DFT results

At the PBEsol level, TiCu<sub>2</sub>Sn (space group I4/mmm) shows an elastic-constant Debye temperature T<sub>D</sub> of 241.0 K. When MgSO4 (Pnma) is measured, the highest zone-centre phonon is 1256 cm⁻¹ (powder, Raman spectroscopy). According to LDA, alpha-MgSO<sub>4</sub> (remark: without LO-TO splitting) has a highest-frequency Γ mode without LO–TO splitting of 1244 1/cm. According to r2SCAN, FrLi<sub>3</sub>S<sub>2</sub> (space group P-3m1) (remark: without LO-TO splitting) has a highest-frequency Γ mode without LO–TO splitting of 666 1/cm. According to PBEsol, Sr3Ca3GeO8 (space group C2/m) (+1.5% biaxial strain in the (001) plane) has a theoretical VBM–CBM gap of 2.0 eV.